Sr<sub>2</sub>CuZnO<sub>4</sub> [P4/mmm], constrained to the Ba<sub>2</sub>CuZnO<sub>4</sub> lattice | SevenNet-l3i5 (machine-learned potential) | lowest optical-branch frequency at the BZ center (negative for an imaginary mode) -70.33 cm⁻¹
Cs2NbOF5 [I4mm] | r2SCAN+D3(BJ)-ATM | computed direct band gap 5.081 eV
TaNb2Mo5 [I4/mmm] | rMS-RPBEl | DOS within ~0.2 eV of E<sub>F</sub> 0.527 states/eV per atom
FeSb<sub>2</sub> [I4/mcm] | r2SCAN meta-GGA | DOS within ~0.2 eV of E<sub>F</sub> 0.462 states/eV per atom | DOS spin polarization near E<sub>F</sub> -25.39 % | max. atomic spin moment m<sub>s</sub> 2.847 Bohr magnetons
VNb [Cmmm] | HSE06 hybrid DFT | computed band-gap energy 0.0 eV
CdS [P4<sub>2</sub>/mnm] | DFT (PBEsol) | volume 26 A^3/atom; vs expt.: CdS (F-43m): volume 24.81 Å³/atom (diffraction)
Al<sub>2</sub>ZnGeO<sub>6</sub> [R3] | DFT (PBEsol) | lowest optical-branch frequency at the BZ center (negative for an imaginary mode) 131.0 cm⁻¹
RbKCd2As2 [P-3m1], on the lattice of RbKCd2P2 | HSE06 hybrid DFT | computed band-gap energy 0.7 eV